According to LDA, Al₂Ta₅TiC₄ [No. 156] (-0.8% uniaxial strain along [11-20]) has a volume of 12.7 Å^3/atom. At the rVV10 level, Ca₃H₂I₄ [No. 139] (at 6 GPa) shows a volume of 30.2 Å^3/atom. According to PBEsol, ordered HfTa₀.₅Nb₀.₅C₂ [No. 74] (Imma order with 62% unlike pairs) has a volume of 11.5 Å^3/atom. According to PET-OMat-S (machine-learned potential), rock-salt LaP has a volume of 27.7 Å^3/atom. In experiments on LaP (Fm-3m), the volume is 27.18 Å³/atom (diffraction).